Computed values

## C (space group Fmmm)
r2SCAN+rVV10 results
a-axis length: 2.455 Å
length of lattice vector b: 4.252 Å
length of lattice vector c: 6.747 Å
theoretical density: 2.265 g/cm3
mean nearest-neighbor separation: 1.417 Å
mean interlayer d-spacing: 3.374 Å
measured: a = 2.456, b = 4.254, c = 6.696 Å (diffraction, on the paper's own axes); C (phase not stated): density 2.25 g/cm³

## Ga2AlP2As (space group P3m1)
LDA results
a-axis length: 3.876 Å
length of lattice vector c: 9.488 Å

## Mo3Ru6Co (space group P3m1)
PBEsol results
a-axis length: 2.709 Å
length of lattice vector c: 21.56 Å

## RbCdBr3 (space group Pm-3m)
PBEsol results
a-axis length: 5.461 Å
theoretical density: 4.463 g/cm3
mean nearest-neighbor separation: 2.957 Å
average bond length from Rb to its 12 closest atoms: 3.861 Å
measured: RbCdBr3 (NH4CdCl3 type, Pnma): density 4.68 g/cm³

## B20 MnSi (space group P213)
PBEsol results
a-axis length: 4.472 Å
measured: a = 4.548 Å (B20 (FeSi type))

## Zn2PI (space group R3m), Ge at the P position, 1 out of 7
PBEsol results
a-axis length: 4.037 Å
length of lattice vector c: 21.60 Å
⟨d_NN⟩ (dopant site, 4-fold coordination): 2.403 Å
ΔV_atom/V_atom: 1.274 %

## Ta2Mo2O11 (space group R-3m)
PBE+D3(BJ) results
a-axis length: 5.677 Å
length of lattice vector c: 25.28 Å
theoretical density: 5.152 g/cm3
mean nearest-neighbor separation: 1.814 Å
mean interlayer d-spacing: 8.426 Å
measured: a = 5.627, c = 25.142 Å (single crystal, X-ray diffraction)

## In4Se3S (space group C2/m)
PBE+D3(BJ) results
a-axis length: 33.84 Å
length of lattice vector b: 3.984 Å
length of lattice vector c: 6.892 Å
theoretical density: 5.312 g/cm3
mean nearest-neighbor separation: 2.608 Å
cell angle beta (conventional cell): 101.5 degrees

## TiS3 (space group P21/m), biaxially strained by -1% in the (001) plane
PBE+D3(BJ) results
a-axis length: 4.845 Å
length of lattice vector b: 3.344 Å
length of lattice vector c: 8.700 Å
measured: TiS3 (P21/m): a = 4.973, b = 3.405, c = 8.815 Å (powder XRD at room temperature, on the paper's own axes)

## Rh3Si2 (space group P-3m1), Pt at the Rh position (12-fold site), 1 out of 18
r2SCAN results
a-axis length: 3.972 Å
length of lattice vector c: 5.073 Å
⟨d_NN⟩ (dopant site, 12-fold coordination): 2.683 Å
ΔV_atom/V_atom: 0.573 %

## ZrPtS2Se2, sheet
r2SCAN results
a-axis length: 3.675 Å
length of lattice vector b: 6.104 Å
geometric thickness (center to center of the outermost atoms): 3.187 Å

## SiGe (space group P1)
r2SCAN results
a-axis length: 3.920 Å
length of lattice vector b: 5.545 Å
length of lattice vector c: 10.37 Å

## CrB-type CaSi
PBEsol results
a-axis length: 4.474 Å
length of lattice vector b: 10.67 Å
length of lattice vector c: 3.867 Å
measured: a = 4.59, b = 10.795, c = 3.91 Å (diffraction, on the paper's own axes)

## Hf2Zr2CN3 (space group R-3m), W at the Zr position, 1 out of 8
r2SCAN results
a-axis length: 3.234 Å
length of lattice vector c: 31.53 Å
⟨d_NN⟩ (dopant site, 6-fold coordination): 2.292 Å
ΔV_atom/V_atom: -1.031 %

## Al2PAs (space group P3m1), S at the P position (site 3 of 3), 1 out of 12
r2SCAN results
a-axis length: 3.945 Å
length of lattice vector c: 19.25 Å
⟨d_NN⟩ (dopant site, 4-fold coordination): 2.456 Å
ΔV_atom/V_atom: -0.326 %

## ZrTiSnSe6, atomically thin sheet
PBEsol results
a-axis length: 3.691 Å
length of lattice vector b: 19.35 Å
geometric thickness (center to center of the outermost atoms): 3.354 Å

## LaAlO3 (space group I4/mcm)
r2SCAN results
a-axis length: 5.349 Å
length of lattice vector c: 7.603 Å

## FePdSi4 (space group R-3m)
r2SCAN results
a-axis length: 3.750 Å
length of lattice vector c: 20.93 Å

## WMoC (space group P21/c)
PBE results
a-axis length: 5.226 Å
length of lattice vector b: 4.749 Å
length of lattice vector c: 6.086 Å
theoretical density: 12.83 g/cm3
mean nearest-neighbor separation: 2.109 Å
cell angle beta (conventional cell): 90.35 degrees

## In3Al2As4Sb (space group P1)
PBEsol results
a-axis length: 4.257 Å
length of lattice vector b: 7.367 Å
length of lattice vector c: 9.496 Å
theoretical density: 5.013 g/cm3
mean nearest-neighbor separation: 2.550 Å
average bond length from Sb to its 4 closest atoms: 2.688 Å

## LaYNb2O8 (space group C2), H at the O position (site 1 of 4), with 12.5% hydrogen
PBEsol results
a-axis length: 7.052 Å
average distance from the dopant site to its nearest neighbor: 1.906 Å
ΔV_atom/V_atom: -0.499 %

## ZrTiTe4 (space group P2/m), Al substituting for Ti, 1 in 4
PBE+D3(BJ) results
a-axis length: 6.429 Å
length of lattice vector b: 3.827 Å
length of lattice vector c: 6.643 Å
⟨d_NN⟩ (dopant site, 6-fold coordination): 2.798 Å
ΔV_atom/V_atom: 1.726 %

## Ga5N2PAs2 (space group Cm), Si substituting for Ga (site 1 of 5), 20% Si
PBE results
a-axis length: 18.85 Å
length of lattice vector b: 3.772 Å
length of lattice vector c: 5.154 Å
average distance from the dopant site to its nearest neighbor: 1.768 Å
ΔV_atom/V_atom: -0.760 %

## NaLiAl2O4 (space group Pc)
PBE results
a-axis length: 5.095 Å
length of lattice vector b: 6.840 Å
length of lattice vector c: 5.426 Å